## CdZn₂Te₃ in No. 44
HSEsol results
calculated band gap: 1.9 eV

## KCu₃Te₃ in No. 11
DFT-HSE06 results
average volume per atom: 29 Å^3/atom

## K2V3O8 in P4bm
r2SCAN+U results
density ρ: 2.87 g/cm^3
formation energy with respect to competing phases: -16 meV/atom

## RbCd₄P₃ in No. 166
r2SCAN+rVV10 results
bulk modulus: 47 GPa

## Ti₂Nb₃B₆ in No. 65
DFT-r2SCAN results
average volume per atom: 10 Å^3/atom

## Ta3W5 in R-3m
DFT-r2SCAN results
net spin moment: 0.0 μB per atom

## YZrFe₄ in No. 216, (111) face
DFT-r2SCAN results
specific surface energy: 1.9 J/m^2

## InTa₃O₉ in No. 11
DFT-r2SCAN results
high-frequency dielectric constant ε∞ (r2SCAN): 5.10

## scheelite-type hafnium germanate
Boltzmann equation in r2SCAN results
relative coherence contribution to the lattice thermal conductivity at 300 K (BTE, r2SCAN): 3.00 %
ratio of largest to smallest principal lattice thermal conductivity at 300 K from the phonon Boltzmann equation at the r²SCAN level: 1.42
300 K lattice thermal conductivity (LTC) in the lowest-κ direction from r2SCAN Boltzmann transport calculations: 9.72 W/mK
mean relative phonon linewidth at 300 K (r2SCAN): 1.1 %
avg. lattice thermal conductivity (LTC) at 300 K with the r2SCAN meta-GGA: 12.46 W/mK

## B2 FeCo in No. 221
DFT-r2SCAN results
bulk modulus: 201 GPa
experimental value: bulk modulus 188 GPa (300 K)

## HgZn₂Se₃ in No. 44, temperature: 600, bands: hse06, carriers: electrons, doping: 19
strained cells' stresses (r2SCAN+rVV10) results
longitudinal modulus used as AMSET input: 93 GPa

## Pr₄SiSe₃ in No. 139
r2SCAN+rVV10, from the optical spectrum results
ħω_p (Drude): 4.12 eV

## BeSiBiP in No. 9
DFT-r2SCAN results
average volume per atom: 21 Å^3/atom

## Ti₂WPd in No. 225, spin-orbit: if heavy
Eliashberg theory (on r2SCAN's linear response, with PBEsol's spin-orbit correction) results
isotropic Eliashberg Tc (r2SCAN, SOC-corrected where applicable): 0.0 K
anisotropic Migdal–Eliashberg critical temperature Tc (r²SCAN, SOC-corrected where applicable): 0.0 K
total EPC strength: 0.14
ω_log: 21.0 meV
Sommerfeld coefficient γ (r2SCAN, SOC-corrected where applicable): 4.21 mJ/(mol K²)
λ⟨ω²⟩ (r2SCAN, with any SOC correction): 79 meV²

## Re₃Ni₄ in No. 139
DFT-r2SCAN results
density ρ: 15.35 g/cm^3
formation energy with respect to competing phases: 141 meV/atom
E_coh: 5.82 eV atom⁻¹
electronic density of states at the Fermi level N(EF): 0.95 per eV per atom

## AgZn(SeO4)2 in C2/m
DFT-r2SCAN results
remark: without LO-TO splitting
highest-frequency Γ mode without LO–TO splitting: 909 cm^-1

## orthorhombic silicon(IV) selenide in No. 72
r2SCAN+rVV10 results
density ρ: 3.68 g/cm^3
formation energy with respect to competing phases: 15 meV/atom
E_coh: 3.90 eV atom⁻¹
experimental value: density 3.65 g/cm³; SiSe2 (phase not stated): cohesive energy 3.61 eV per atom (heats of formation)

## orthorhombic lutetium nickelate
DFT-r2SCAN results
energy of the FM state above the lowest magnetic order (collinear or noncollinear): 0.0 meV per magnetic atom

## Y₂Hf₂N₃ in No. 12, (001) face
DFT-r2SCAN results
specific surface energy: 1.8 J/m^2

## Mg₃MnRh₄ in No. 47
DFT-r2SCAN results
density ρ: 7.74 g/cm^3
formation energy with respect to competing phases: 2 meV/atom
E_coh: 4.24 eV atom⁻¹
electronic density of states at the Fermi level N(EF): 0.50 per eV per atom

## delafossite CuFeO2 in R-3m
Boltzmann equation in r2SCAN+U results
remark: without scattering by spins
r2SCAN+U Boltzmann-transport phonon thermal conductivity anisotropy factor (highest/lowest direction) at T = 300 K: 2.01
lowest directional κL at 300 K (r2SCAN+U, phonon BTE): 16.91 W/mK
isotropically averaged lattice contribution to the thermal conductivity at 300 K (DFT+U, r2SCAN functional): 22.59 W/mK
experimental value: thermal conductivity 6 W/(m K) (304 K)

## Cu₅Si₂ in No. 63
DFT-r2SCAN results
bandwidth of hyperbolic dispersion: 0.00 eV
C* value in CIELAB colour space: 21
CIE L*: 85.9
red–green coordinate a*: 9
b* component in CIE L*a*b* color space: 19
minimum plasma frequency over polarization directions: 5.79 eV

## Tl₃Cu₃Ta₂S₈ in No. 5
HSEsol results
calculated band gap: 2.7 eV

## Sc₂OSe₂ in No. 12
DFT-HSE06 results
calculated band gap: 2.0 eV

## D023 HfAl3 in I4/mmm
DFT-r2SCAN results
modulus of elasticity in shear: 90 GPa
Young modulus: 215 GPa

## MoZn₇ in No. 225
DFT-r2SCAN results
net spin moment: 0.0 μB per atom

## Mg₅Ag₃ in No. 140, (112) face
DFT-r2SCAN results
work function φ: 3.7 eV

## Ba3In2O6 in I4/mmm, gap: HSE06, wavelength: 532, thickness: 500
an independent-particle absorption spectrum (r2SCAN, shifted to HSE06's gap) results
calculated absorption onset relative to the band gap: 0.75 eV
n at 532 nm: 2.10
Δn at 532 nm: 0.050

## HgGaSbTe in R3m, temperature: 300, mass of: Hg, mass: 112.4
Boltzmann equation in r2SCAN+rVV10, with Hg's mass set to 112.4 results
mean fractional linewidth ⟨Γ/ω⟩ at T = 300 K from the phonon BTE (r2SCAN, one element assigned a different mass): 4.06 %
coherence fraction κC/(κP + κC) at 300 K from r2SCAN BTE calculations with one element's mass modified: 3.19 %
4-phonon to total scattering rate ratio τ_4ph⁻¹/τ_tot⁻¹ for heat-carrying modes with one element's mass rescaled (phonon BTE, r2SCAN, 300 K): 33.1 %
κ-weighted median phonon MFP at 300 K with mass substitution on one element (Boltzmann transport, r2SCAN meta-GGA): 15.5 nm

## δ-niobium(III) nitride, (311) face
DFT-r2SCAN results
remark: perhaps lowered by a distortion
specific surface energy: 1.8 J/m^2

## LaCu₂In₂ in No. 129, (100) face
r2SCAN+rVV10 results
specific surface energy: 1.3 J/m^2

## Ga₂SiS in No. 122, temperature: 600, carriers: electrons, doping: 19
AMSET, without screening, in r2SCAN with spin-orbit coupling results
Seebeck coefficient calculated with AMSET at 600 K and an electron concentration of 10¹⁹ cm⁻³: -408 μV/K